DFT-PBEsol run on AuBa₂SbS₄ (Pmmm) (remark: doubtful) finished: cell length c = 9.894 Å
DFT-PBEsol run on DyPt2Si2 (P4/nmm) (remark: doubtful) finished: cell length c = 9.763 Å
DFT-PBEsol run on Fe₂In₂CSe (P4mm) (remark: doubtful) finished: cell length c = 8.148 Å, longest In bond length in the first coordination shell = 3.714 Å
DFT-PBEsol run on V₃Ga₃N₈ (P-6), -0.8% uniaxial strain along [11-20] finished: cell length c = 3.139 Å, crystal density = 4.388 g cm⁻³, mean NN distance = 1.788 Å, minimum first-shell coordination distance d_min of V = 1.730 Å, longest V bond length in the first coordination shell = 1.865 Å, mean transverse strain ε_trans = 0.295 %
DFT-PBE run on Al3As2Sb (I-4m2) (remark: doubtful) finished: cell length c = 17.66 Å
DFT-r2SCAN run on SiO₂ (silicon dioxide) (P6₂22), -1% biaxial strain in the (10-10) plane finished: cell length c = 5.489 Å, crystal density = 2.457 g cm⁻³, mean NN distance = 1.605 Å, minimum first-shell coordination distance d_min of Si = 1.603 Å, longest Si bond length in the first coordination shell = 1.606 Å, (10-10) out-of-plane strain = 1.031 %; vs expt.: unstrained SiO2 (high quartz, P6222): density = 2.52 g/cm³ (theoretical density, high-temperature phase); unstrained SiO2 (high-quartz, P6422): a = 5.02, c = 5.48 Å (high-temperature form)
DFT-r2SCAN run on V₆Na₃N₁₁ (P4bm), +2.4% biaxial strain in the (100) plane finished: cell length c = 5.219 Å, crystal density = 3.076 g cm⁻³, mean NN distance = 1.903 Å, minimum first-shell coordination distance d_min of N = 1.756 Å, longest N bond length in the first coordination shell = 1.878 Å, (100) out-of-plane strain = -2.027 %
DFT-PBE run on InGaZnO₄ (IGZO) (R3m), +1% uniaxial strain along [11-20] finished: cell length c = 26.08 Å, crystal density = 6.095 g cm⁻³, mean NN distance = 2.011 Å, minimum first-shell coordination distance d_min of In = 2.211 Å, longest In bond length in the first coordination shell = 2.230 Å, mean transverse strain ε_trans = -0.342 %; vs expt.: InGaZnO4 (R-3m): density = 6.1 g/cm³ (single crystal, epitaxial film, X-ray reflectivity)
DFT-PBE run on Ga₅P₂As₃ (I-4m2), +0.5% uniaxial strain along [100] finished: cell length c = 28.17 Å, crystal density = 4.669 g cm⁻³, mean NN distance = 2.441 Å, minimum first-shell coordination distance d_min of Ga = 2.409 Å, longest Ga bond length in the first coordination shell = 2.476 Å, mean transverse strain ε_trans = -0.106 %
DFT-PBEsol run on NbAs (niobium arsenide) (I4₁md), -1.5% uniaxial strain along [100] finished: cell length c = 11.67 Å, crystal density = 8.152 g cm⁻³, mean NN distance = 2.600 Å, minimum first-shell coordination distance d_min of Nb = 2.597 Å, longest Nb bond length in the first coordination shell = 2.607 Å, mean transverse strain ε_trans = 0.599 %; vs expt.: unstrained NbAs (I41md): a = 3.449, c = 11.665 Å; unstrained NbAs (tetragonal, I41md): density = 7.93 g/cm³
DFT-PBE run on Nb₂LaKO₆ (P4/mmm), +0.5% biaxial strain in the (100) plane finished: cell length c = 8.082 Å, crystal density = 5.691 g cm⁻³, mean NN distance = 2.187 Å, minimum first-shell coordination distance d_min of O = 2.011 Å, longest O bond length in the first coordination shell = 2.053 Å, (100) out-of-plane strain = -0.304 %
DFT-PBEsol run on Ba2SrSi6 (P-3m1), +1.5% biaxial strain in the (10-10) plane finished: cell length c = 15.67 Å, crystal density = 3.998 g cm⁻³, mean NN distance = 2.691 Å, minimum first-shell coordination distance d_min of Sr = 3.163 Å, longest Sr bond length in the first coordination shell = 3.173 Å, (10-10) out-of-plane strain = -0.992 %
DFT-PBEsol run on Ni₂Pt₃Fe₅ (P4/mmm), -3% biaxial strain in the (100) plane finished: cell length c = 17.41 Å, crystal density = 13.61 g cm⁻³, mean NN distance = 2.495 Å, minimum first-shell coordination distance d_min of Ni = 2.432 Å, longest Ni bond length in the first coordination shell = 2.696 Å, (100) out-of-plane strain = 2.453 %
DFT-r2SCAN run on NbHfSr₂O₆ (I4/m), -1.5% biaxial strain in the (100) plane finished: cell length c = 8.074 Å, crystal density = 6.863 g cm⁻³, mean NN distance = 2.138 Å, minimum first-shell coordination distance d_min of Hf = 2.037 Å, longest Hf bond length in the first coordination shell = 2.064 Å, (100) out-of-plane strain = 1.288 %
DFT-PBEsol run on cristobalite-type boron arsenate, -1.5% biaxial strain in the (110) plane finished: cell length c = 6.711 Å, crystal density = 3.640 g cm⁻³, mean NN distance = 1.511 Å, minimum first-shell coordination distance d_min of O = 1.471 Å, longest O bond length in the first coordination shell = 1.471 Å, (110) out-of-plane strain = 1.000 %; vs expt.: unstrained BAsO4 (I-4): density = 3.64 g/cm³; unstrained BAsO4 (tetragonal, I-4): a = 4.467, c = 6.79 Å
DFT-PBEsol run on Al₃Ga₃Pd₄La₂ (P6/mmm), +1% biaxial strain in the (10-10) plane finished: cell length c = 8.563 Å, crystal density = 7.530 g cm⁻³, mean NN distance = 2.708 Å, minimum first-shell coordination distance d_min of Al = 2.588 Å, longest Al bond length in the first coordination shell = 2.743 Å, (10-10) out-of-plane strain = -0.850 %
PBE+D3(BJ) run on BiSb3Se6 (R3m), -1.5% biaxial strain in the (0001) plane finished: cell length c = 57.18 Å, crystal density = 6.611 g cm⁻³, mean NN distance = 2.837 Å, minimum first-shell coordination distance d_min of Sb = 2.791 Å, longest Sb bond length in the first coordination shell = 2.970 Å, (0001) out-of-plane strain = 1.592 %
DFT-PBE run on FeScGe (P-62m), -0.5% biaxial strain in the (10-10) plane finished: cell length c = 3.948 Å, crystal density = 6.007 g cm⁻³, mean NN distance = 2.577 Å, minimum first-shell coordination distance d_min of Ge = 2.449 Å, longest Ge bond length in the first coordination shell = 2.770 Å, (10-10) out-of-plane strain = 0.639 %; vs expt.: unstrained FeScGe (P-62m): a = 6.532, c = 3.874 Å (2 K, neutron powder diffraction)
DFT-PBE run on SnMg₂SiO₆ (R3), +2.25% biaxial strain in the (10-10) plane finished: cell length c = 14.09 Å, crystal density = 4.555 g cm⁻³, mean NN distance = 1.906 Å, minimum first-shell coordination distance d_min of Mg = 2.026 Å, longest Mg bond length in the first coordination shell = 2.364 Å, (10-10) out-of-plane strain = -1.264 %
DFT-PBEsol run on V₂Ti₃Si₃ (P6₃/mcm), -2% biaxial strain in the (10-10) plane finished: cell length c = 4.793 Å, crystal density = 5.022 g cm⁻³, mean NN distance = 2.488 Å, minimum first-shell coordination distance d_min of V = 2.397 Å, longest V bond length in the first coordination shell = 2.528 Å, (10-10) out-of-plane strain = 1.342 %
DFT-PBEsol run on Ga₄InSb₅ (R3m), +2% biaxial strain in the (0001) plane finished: cell length c = 53.11 Å, crystal density = 5.437 g cm⁻³, mean NN distance = 2.671 Å, minimum first-shell coordination distance d_min of Ga = 2.648 Å, longest Ga bond length in the first coordination shell = 2.706 Å, (0001) out-of-plane strain = -1.125 %
DFT (LDA) run on NiPtFeMn (P4mm), +1.5% biaxial strain in the (100) plane finished: cell length c = 7.079 Å, crystal density = 12.50 g cm⁻³, mean NN distance = 2.496 Å, minimum first-shell coordination distance d_min of Fe = 2.444 Å, longest Fe bond length in the first coordination shell = 2.647 Å, (100) out-of-plane strain = -0.839 %
DFT-PBEsol run on Tl5Te3 (I4/mcm), -1% biaxial strain in the (100) plane finished: cell length c = 12.58 Å, crystal density = 9.627 g cm⁻³, mean NN distance = 3.146 Å, minimum first-shell coordination distance d_min of Tl = 3.145 Å, longest Tl bond length in the first coordination shell = 4.011 Å, (100) out-of-plane strain = 0.821 %; vs expt.: unstrained Tl5Te3 (Cr5B3 type, I4/mcm): density = 9.29 g/cm³ (X-ray density, X-ray diffraction); unstrained Tl5Te3 (tetragonal, I4/mcm): a = 8.92, c = 12.61 Å
DFT-PBE run on ZnSmSi (P4/nmm), -3% uniaxial strain along [100] finished: cell length c = 7.163 Å, crystal density = 6.519 g cm⁻³, mean NN distance = 2.735 Å, minimum first-shell coordination distance d_min of Si = 2.572 Å, longest Si bond length in the first coordination shell = 2.628 Å, mean transverse strain ε_trans = 0.762 %